Simulation summary

## TmRh4B4 (space group P42/nmc)
r2SCAN meta-GGA results
remark: 4f levels left out
calculated band gap: 0.00 eV
lab value: band gap = 0 eV (a metal, no gap)

## Hf4Mn3Ir (space group Pmmm)
r2SCAN meta-GGA results
calculated band gap: 0.00 eV